Computed values

alpha-PbO2-type SnO2 (Pbcn) by DFT (PBEsol) → volume per atom 11.9 Å³ per atom; vs lab value: SnO2 (P42/mnm): volume 11.92 Å³/atom (diffraction)
H12CuSnN2O6 (#2), (100) in-plane biaxial strain of +3% by PET-OMat-S+D3(BJ) (machine-learned potential) → volume per atom 8.0 Å³ per atom; vs lab value: unstrained H12CuSnN2O6 (P-1): volume 7.88 Å³/atom (diffraction)
SnSi2CGe2 (#44) by DFT (PBEsol) → volume per atom 19.0 Å³ per atom
WMo2S4Se2 (#8), -0.75% [010] uniaxial strain by PET-OMat-S+D3(BJ) (machine-learned potential) → volume per atom 18.2 Å³ per atom
tungsten(VI) oxide (#221), (001) in-plane biaxial strain of +1% by rSCAN → volume per atom 14.0 Å³ per atom; vs lab value: unstrained WO3 (P21/c): volume 13.22 Å³/atom (diffraction)
α-Sr2VO4 by DFT (PBEsol) → volume per atom 12.9 Å³ per atom; vs lab value: volume 13.22 Å³/atom (diffraction)
SZO (#99) by PET-OMat-S (machine-learned potential) → volume per atom 14.6 Å³ per atom; vs lab value: SrZrO3 (Pnma): volume 13.79 Å³/atom (diffraction)
RbBC7 (Amm2) by PET-OMAD-S (machine-learned potential) → volume per atom 13.7 Å³ per atom
anti-CdI2-type dititanium oxide (#164) by DFT-LDA → volume per atom 11.6 Å³ per atom
Pb3C2Ge (P3m1), at 2 GPa by MACE-MPA-0 (machine-learned potential) → volume per atom 22.0 Å³ per atom
CuGeO2 (#8) by vdW-DF-cx (remark: doubtful) → volume per atom 11.4 Å³ per atom
TlRbPb2I6 (#123) by DFT (PBEsol) → volume per atom 48.0 Å³ per atom